Computed values

Calculations on Zn-site Cu ($\mathrm{Cu_{Zn}}$) (site 3 of 4) in MgZn$_2$O$_3$ (Amm2) (1/8 substitution) with HSE06 hybrid DFT (remark: doubtful: the k-points may have missed a band edge, or a crossing of bands) yield a computed width of the largest electronic gap close to E$_F$ of 2.999 eV and a computed gap between the highest occupied and lowest unoccupied levels of 2.999 eV. In experiments on MgZn2O3 (alloy, P63mc), the band gap is 3.99 eV (film, optical transmission).
With HSE06 hybrid DFT, we obtain for a neutral Ta monovacancy ($\mathrm{V_{Ta}}$) in K$_4$Ta$_3$BiO$_{12}$ (Im-3m) (40-atom host supercell) (remark: doubtful: the run may have ended in a false, metastable or unconverged electronic or spin state) a computed width of the largest electronic gap close to E$_F$ of 0.801 eV, a computed gap between the highest occupied and lowest unoccupied levels of 0.000 eV and a maximum local spin moment of 0.673 μ_B.
Calculations on neutral interstitial Se ($\mathrm{Se_{i}}$) in AgInSe$_2$O$_8$ (C2/m) (36-atom host supercell) with PBE0 yield a computed width of the largest electronic gap close to E$_F$ of 3.433 eV and a computed gap between the highest occupied and lowest unoccupied levels of 3.433 eV.
Calculations on Mg$_2$ScNbO$_6$ (R3) with HSE06 hybrid DFT yield a computed width of the largest electronic gap close to E$_F$ of 5.499 eV and a computed gap between the highest occupied and lowest unoccupied levels of 5.499 eV.
With LAK, we obtain for Ga-site P ($\mathrm{P_{Ga}}$) in delafossite CuGaO$_2$ (R-3m) (doped with 25% phosphorus) a computed width of the largest electronic gap close to E$_F$ of 1.628 eV and a computed gap between the highest occupied and lowest unoccupied levels of 1.628 eV. When undoped CuGaO2 (R-3m) is measured, the band gap is 2.55 eV (powder, optical absorption).
Calculations on a neutral F monovacancy ($\mathrm{V_{F}}$) (next to 1 Mn) in LaMnF$_5$ (C2/c) (28-atom host supercell) with HSE12 (remark: not the ground state) yield a computed width of the largest electronic gap close to E$_F$ of 2.615 eV, a computed gap between the highest occupied and lowest unoccupied levels of 1.995 eV, a total spin magnetic moment of the cell of 19 μ_B and a maximum local spin moment of 4.444 μ_B.
Calculations on monoclinic BaCO$_3$ with SCAN+rVV10 yield a computed width of the largest electronic gap close to E$_F$ of 4.891 eV and a computed gap between the highest occupied and lowest unoccupied levels of 4.891 eV.
With GGA-PBEsol, we obtain for Zn2SnSi2O8 (C2/m) a computed width of the largest electronic gap close to E$_F$ of 1.616 eV and a computed gap between the highest occupied and lowest unoccupied levels of 1.616 eV.
Calculations on PdAg2F6 (P-31m) with r2SCAN meta-GGA yield a computed width of the largest electronic gap close to E$_F$ of 1.251 eV and a computed gap between the highest occupied and lowest unoccupied levels of 1.251 eV.
Calculations on K$_2$PbHgCl$_6$ (R3) with HSE06 hybrid DFT yield a computed width of the largest electronic gap close to E$_F$ of 2.809 eV and a computed gap between the highest occupied and lowest unoccupied levels of 2.809 eV.
With HSE12, we obtain for a neutral P-on-Sb antisite (site 1 of 2) in B4PAsSb2 (Pmm2) (64-atom cell) a computed width of the largest electronic gap close to E$_F$ of 1.305 eV and a computed gap between the highest occupied and lowest unoccupied levels of 1.305 eV.
With HSE06 hybrid DFT, we obtain for Hg-site Al ($\mathrm{Al_{Hg}}$) in Ag$_2$HgGeS$_2$Se$_2$ (C2) (1/4 substitution) a computed width of the largest electronic gap close to E$_F$ of 0.588 eV and a computed gap between the highest occupied and lowest unoccupied levels of 0.000 eV.